[PET-OMAD-S (machine-learned potential)] InGaAlSb3 in Imm2: average volume per atom = 30.7 A^3/atom
[PET-OMat-S (machine-learned potential)] Sr2RuBiO6 in Fm-3m (remark: not the ground state): average volume per atom = 15.0 A^3/atom
[PBE+D3] wurtzite H4NF: average volume per atom = 10.0 A^3/atom; vs expt.: volume 10.17 Å³/atom (diffraction)
[PBE+D3(BJ)] MgSn5O6 in P4mm: average volume per atom = 17.3 A^3/atom
[DFT-LDA] Sb2Te in P4/nmm: average volume per atom = 28.5 A^3/atom
[PET-OMat-S (machine-learned potential)] AuBiSe2 in P3m1, at a pressure of 2 GPa: average volume per atom = 29.7 A^3/atom
[GGA-PBEsol] Cu2AuIn in F-43m: average volume per atom = 15.3 A^3/atom
[PET-OMAD-S (machine-learned potential)] body-centered tetragonal zinc oxide, +0.5% isotropic strain within the (001) plane: average volume per atom = 12.4 A^3/atom; vs expt.: unstrained ZnO (P63mc): volume 11.90 Å³/atom (298 K, diffraction)
[MACE-MPA-0 (machine-learned potential)] WC-type molybdenum mononitride: average volume per atom = 9.9 A^3/atom; vs expt.: MoN (P63mc): volume 10.01 Å³/atom (diffraction)
[GGA-PBE] GaN (gallium nitride), uniaxial strain ∥ [0001]: -2%: average volume per atom = 11.8 A^3/atom; vs expt.: unstrained GaN (P63mc): volume 11.52 Å³/atom (diffraction)
[GGA-PBE] FeCoB2 in Pmc2_1: average volume per atom = 7.9 A^3/atom
[PBEsol+D3(BJ)] Cd2SSe in P-6m2: average volume per atom = 20.8 A^3/atom
[DFT-LDA] CdZn5P4 in P-42m: average volume per atom = 18.2 A^3/atom
[vdW-DF-cx] AuGa3 in Pm-3n: average volume per atom = 18.3 A^3/atom
[PET-MAD-S 1.6 (machine-learned potential)] ZnSiN2 (zinc silicon nitride) in R3m, -0.8% isotropic strain within the (0001) plane: average volume per atom = 10.3 A^3/atom
[GGA-PBEsol] Fe2PtNi5 in Pmmm: average volume per atom = 11.3 A^3/atom